DFT results

| Crystal | Symmetry | System | measured | Method | Remark | Result |
|---|---|---|---|---|---|---|
| Cd7ZnSe8 | P3m1 | - | - | DFT (PBEsol) | - | calculated E_gap 0.51 eV |
| MnFePtNi5 | Pmm2 | - | - | BLYP | doubtful: it includes the strain energy of another functional's geometry | formation enthalpy -0.09 eV per atom |
| In5GaN6 | P3m1 | -3% [11-20] uniaxial strain | - | DFT (r2SCAN) | - | E_strained − E_unstrained 7.543 meV per atom; uniaxial stress σ (positive in tension) -5.315 GPa |
| CaCuFeF6 | P-31c | - | - | PBE+U | - | net spin moment 0.00 Bohr magnetons per atom |
| nickel trialuminide | Imm2 | - | - | DFT (PBEsol) | - | density of states N(E) averaged over approximately E_F ± 0.2 eV 0.396 states/eV per atom; average v_F 6.967 10⁵ m/s |
| titanium(IV) oxide | P3_121 | in the SnO2 lattice | unstrained TiO2 (anatase, I41/amd): smallest direct gap = 3.5 eV | revPBE | - | calculated E_g (direct) 3.754 eV |
| tantalum monophosphide | P-6m2 | - | - | optB88-vdW | - | density of states N(E) averaged over approximately E_F ± 0.2 eV 0.157 states/eV per atom; average v_F 4.090 10⁵ m/s |
| zirconium chloride | P2/c | -2% [100] uniaxial strain | - | DFT (LDA) | doubtful | direction-averaged hole mass m_h (harmonic mean) 1.762 m₀ |
| lead hafnium oxide | P4mm | - | - | DFT (PBE) | - | ΔE relative to Pm-3m -27.59 meV per atom |
| ordered Ge1.5Si1.5N4 | C2 | -1.2% isotropic strain within the (010) plane | - | PET-OMat-S (machine-learned potential) | - | E_strained − E_unstrained 3.007 meV per atom; average in-plane normal stress (+ tensile, − compressive) -3.766 GPa |
| InGaSSe | P-3m1 | +3.6% biaxial strain in the (0001) plane, other dimensions held | - | DFT (r2SCAN) | - | calculated E_gap 0.55 eV |
| MgCdH3F | Amm2 | - | - | DFT (PBEsol) | - | crystal density 3.839 g/cc; average nearest-neighbour interatomic distance 1.930 Å; lattice constant a 3.027 Å; lattice parameter b 6.567 Å; c-axis length 6.908 Å; mean radius of the first coordination shell around the cadmium site 1.875 Å |
| 1T-tantalum(IV) selenide | - | - | - | optB88-vdW | - | lowest Γ-point phonon frequency excluding acoustic modes (imaginary reported as negative) 143.3 1/cm |
| barium aluminum tantalate | P4/mmm | - | - | DFT (PBE) | - | formation enthalpy -2.98 eV per atom |
| PbLaScO4 | I4mm | - | - | GW (G0W0 from PBE) | - | calculated E_g (direct) 3.003 eV |
| 1T-HfS2 | P-3m1 | - | - | LDA (VWN) | - | CBM effective mass 0.52 m₀ |
| In2GaSb3 | Imm2 | - | - | DFT (r2SCAN) | doubtful: it includes the strain energy of another functional's geometry | formation enthalpy -0.23 eV per atom |
| Ba2ZrTaO6 | P4/mmm | - | - | MACE-MPA-0 (machine-learned potential) | - | elastic modulus C44 64.86 GPa; Poisson's ratio (Hill) 0.283; polycrystalline longitudinal sound velocity 5.944 km/s; v_t (polycrystal) 3.270 km/s; elastic-constant Debye temperature T_D 442.2 K |
| Eu4SnSb2 | I-42d | - | - | PBE+U | - | lattice constant a 9.917 Å; c-axis length 9.873 Å |
| AgZn | R-3m | - | - | DFT (LDA) | - | crystal density 9.695 g/cc; average nearest-neighbour interatomic distance 2.711 Å; lattice constant a 2.808 Å; c-axis length 13.04 Å; average distance from the Ag site to its 12 nearest neighbors 2.759 Å |
| WMoSe4 | Pmma | +2% biaxial strain in the (100) plane | unstrained WMoSe4 (alloy, P63/mmc): smallest direct gap = 1.6 eV (80 K, reflectance) | HSE06@PBE | - | calculated E_g (direct) 1.638 eV |
| molybdenum mononitride | P6_3/mmc | +1.6% isotropic strain within the (0001) plane | - | DFT (PBEsol) | - | out-of-plane strain ε_⊥ for the (0001) orientation -0.881 % |
| rocksalt magnesium selenide | - | - | - | DFT (PBEsol) | - | v_t (polycrystal) 3.245 km/s; elastic-constant Debye temperature T_D 392.5 K |
| ordered Cd0.5Hg0.5S | P3m1 | +2% [0001] uniaxial strain, lateral dimensions fixed | - | Stillinger-Weber (force field) | - | E_strained − E_unstrained 3.532 meV per atom; uniaxial stress σ (positive in tension) 2.245 GPa |
| delafossite copper tantalum nitride | R-3m | - | - | DFT (PBE) | doubtful | CBM effective mass 0.34 m₀ |
| LiTlSnAs2 | P-4m2 | - | - | RPBE | - | calculated E_gap 0.00 eV |
| TiWO4 | I-4m2 | -1.5% biaxial strain in the (001) plane | - | DFT (r2SCAN) | - | lattice constant a 3.843 Å; c-axis length 8.667 Å; crystal density 7.673 g/cc; average nearest-neighbour interatomic distance 1.923 Å; minimum first-shell coordination distance d_min of O 1.922 Å; maximum first-shell bond length around oxygen 2.116 Å |
| CaV2O6 | Fm-3m | on the lattice of CaTa2O6 | - | SevenNet-0 (machine-learned potential) | - | polycrystalline longitudinal sound velocity 7.446 km/s; v_t (polycrystal) 4.338 km/s; elastic-constant Debye temperature T_D 596.1 K |
| L10 NiFe | - | - | - | DFT (LDA) | without LO-TO splitting | highest phonon wavenumber at q = 0 (without LO–TO splitting) 301 1/cm |
| CdPbO2 | - | two-dimensional (2D) nanosheet, biaxial in-plane strain ε = -2% | - | PBE+D3 | - | direction-averaged hole mass m_h (harmonic mean) 0.655 m₀; E_strained − E_unstrained 6.462 meV per atom; avg. in-plane σ_2D (tension > 0) -1.178 N/m |
| CoNi3Si8 | P4/mmm | +2% isotropic strain within the (001) plane | - | GFN1-xTB (tight binding) | - | mean atomic volume 14.7 Å3/atom |
| FeNiCdZn | Pmm2 | -1.2% isotropic strain within the (001) plane | - | DFT (PBE) | - | net spin moment 0.73 Bohr magnetons per atom |